DFT results

gamma-nitrogen (N) was studied in rev-vdW-DF2, where its calculated smallest direct gap equals 7.045 eV. Experiment gives N2 (Pa-3) an optical gap of 8.5 eV (film, 6 K, VUV absorption).